First-principles data

At the MEAM (force field) level, the (11-20) surface of MoPd2 (R-3m) (11.0 Å film) shows a surface energy σ of 2.0 J/m2.

At the HSE06 level, LiScAs2O7 (C2, monoclinic) shows a lattice parameter a of 6.797 Å, a unit-cell edge length b of 8.568 Å and a c-axis lattice parameter of 4.864 Å. In the lab, it shows a = 6.79, b = 8.532, c = 4.845 Å (single crystal, 293 K, single-crystal X-ray diffraction, on the paper's own axes).

According to r2SCAN, P substituting for As (site 1 of 3) in Ca2MnNi3As4 (C222) (1 in 12) (remark: doubtful: it includes the strain energy of another functional's geometry) has a substitution energy E_sub of -0.4 eV.

At the r2SCAN level, the (001) surface of Nb3WMo2 (Imma, orthorhombic) (6.8 Å thin film) shows an average DOS within approximately ±0.2 eV of the Fermi level of 1.017 states/eV per atom.

According to HSE03, neutral antisite As on the In sublattice in InAl3As3Sb (P3m1, trigonal) (32-atom simulation cell) has a theoretical largest gap near EF of 0.558 eV and a theoretical gap between the highest occupied and lowest unoccupied levels of 0.558 eV.

At the HSE06 level, the (100) surface of HfFe4Ge2 (P42/mnm, tetragonal) (3.5 Å thin film) shows an average DOS within approximately ±0.2 eV of the Fermi level of 0.344 states/eV per atom, an electron spin polarization in an energy window around EF of -4.48 % and a largest local spin magnetic moment μ_spin of 3.129 μB.

At the optB88-vdW level, In3GaP4 (Pm-3m, cubic) shows an average DOS within approximately ±0.4 eV of the Fermi level of 0.517 states/eV per atom.

At the BEEF-vdW level, Nb2PtGa3 (P63/mmc, hexagonal) (remark: doubtful: it includes the strain energy of another functional's geometry) shows an enthalpy of formation of -0.4 eV atom⁻¹.